Formula & Theory & Remark & Calculated band gap [eV] & expt. \\
\hline
monoclinic wolframite-type copper tungstate & PBEsol & not the ground state & 0.00 & CuWO4 (triclinic, wolframite-related, P-1): band gap = 2.3 eV (300 K, optical absorption) \\